Simulation summary

Sr2ZnO2Br2 in C2/m, monoclinic
functional: DFT (r2SCAN)
cell volume per atom: 22 Å³ per atom

HfPt3S8 in P-3m1, trigonal
functional: rVV10
cell volume per atom: 20 Å³ per atom

antiperovskite Ca3SnO in Pm-3m, cubic
functional: DFT (PBEsol)
cell volume per atom: 22 Å³ per atom
observed: volume = 22.59 Å³/atom (diffraction)

HfPdAgCd in F-43m, cubic
functional: hybrid DFT (HSE06)
cell volume per atom: 18 Å³ per atom